DFT results

orthoenstatite-type MgGeO3 (ε_biax = -0.75% in the (001) plane) was studied in PET-OMAD-S (machine-learned potential), where its atomic volume equals 11 Å³ per atom. As measured, unstrained MgGeO3 (C2/c) has a volume of 10.88 Å³/atom (293 K, diffraction).

Within r²SCAN+rVV10, C5Cl3MnO5Sn (space group #14) (ε_biax = -1% in the (001) plane) is found to have an atomic volume of 19 Å³ per atom. As measured, unstrained C5Cl3MnO5Sn (P21/c) has a volume of 20.69 Å³/atom (diffraction).

Pd3In2 (space group #164) was studied in DFT-HSE06, where its atomic volume equals 19 Å³ per atom.

Rb3TlNa2Li2Te4 (space group #42) was studied in DFT-r2SCAN, where its atomic volume equals 34 Å³ per atom.

Within DFT-r2SCAN, CoGe2 (space group #64) is found to have an atomic volume of 14 Å³ per atom.

Ti2Cd (space group #194) was studied in DFT-r2SCAN, where its atomic volume equals 18 Å³ per atom. As measured, Ti2Cd (I4/mmm) has a volume of 18.36 Å³/atom (diffraction).

Within DFT-PBEsol, Ti2V2Si2C (space group Cm) (at 12 GPa) is found to have an atomic volume of 12 Å³ per atom.

Within PET-OMAD-S (machine-learned potential), TlPbI2Br (space group #47) is found to have an atomic volume of 40 Å³ per atom.

CdHgSe2 (space group #74) was studied in DFT-r2SCAN, where its atomic volume equals 24 Å³ per atom.

Zr3Ni4Ge2Si2 (space group #71) was studied in DFT-PBEsol, where its atomic volume equals 14 Å³ per atom.

Ag4CuAuTa2Te8 (space group I-4m2) was studied in DFT-PBEsol, where its atomic volume equals 30 Å³ per atom.

demicheleite-(Br) (BiSBr) (ε_biax = +3.6% in the (010) plane) was studied in rev-vdW-DF2, where its atomic volume equals 29 Å³ per atom. As measured, unstrained BiSBr (Pnma) has a volume of 26.00 Å³/atom (diffraction).

CaIn2GeO6 (space group R-3) (R-3 order with 40% unlike pairs) was studied in DFT-r2SCAN, where its atomic volume equals 13 Å³ per atom.

Within DFT-PBEsol, V3NP (space group #140) is found to have an atomic volume of 11 Å³ per atom.

Within PET-OMat-S (machine-learned potential), WCu2Al (space group P4/mmm) is found to have an atomic volume of 13 Å³ per atom.

PdNi5Te6Se2 (space group #160) (ε_biax = +2% in the (0001) plane) was studied in DFT-r2SCAN, where its atomic volume equals 22 Å³ per atom.

MnRuZn4 (space group Immm) was studied in DFT-HSE06 (remark: not the ground state), where its atomic volume equals 14 Å³ per atom.

Within DFT-r2SCAN, Ba2Lu2O5 (space group #123) (at 20 GPa) is found to have an atomic volume of 15 Å³ per atom.

Within DFT-r2SCAN, KC2N2I (space group C2/m) (+2% uniaxial strain along [010]) is found to have an atomic volume of 25 Å³ per atom.

CuAlSTe (space group #25) was studied in DFT-PBEsol (remark: doubtful: it relaxed to a cell whose proportions differ from the given one's by over 8%), where its atomic volume equals 22 Å³ per atom.

Sn4Ge5Si5 (space group #160) (ε_biax = -2% in the (0001) plane) was studied in vdW-DF2, where its atomic volume equals 27 Å³ per atom.

C4O2S4 (space group #14) was studied in r²SCAN+D3(BJ)-ATM, where its atomic volume equals 17 Å³ per atom. Measurements on it find a volume of 17.27 Å³/atom (293 K, diffraction).

Sc3CoAg2 (space group #65) (ε_biax = +1.2% in the (001) plane) was studied in HISS, where its atomic volume equals 19 Å³ per atom.

Within EAM (force field), Co2FeNi6 (space group #12) is found to have an atomic volume of 11 Å³ per atom.

TaCu3Al (space group #63) was studied in SG4, where its atomic volume equals 13 Å³ per atom.

WMoO6 (space group R3m) was studied in DFT-r2SCAN, where its atomic volume equals 14 Å³ per atom.

Within DFT-PBEsol, In2Sc3AlN6 (space group Pm) is found to have an atomic volume of 11 Å³ per atom.

Sn3Te4 (space group #12) was studied in DFT-PBEsol, where its atomic volume equals 31 Å³ per atom.

Within PET-MAD-S 1.6 (machine-learned potential), In3BAs4 (space group #44) is found to have an atomic volume of 25 Å³ per atom.

Within CHGNet 0.3.0 (machine-learned potential), NpBr4 (space group #141) (ε_biax = +1.5% in the (100) plane) is found to have an atomic volume of 34 Å³ per atom.

Within DFT (LDA), LuGaO3 (space group Imma) is found to have an atomic volume of 11 Å³ per atom.

Within PET-OMat-S (machine-learned potential), Zr2TeSe (space group #2) is found to have an atomic volume of 22 Å³ per atom.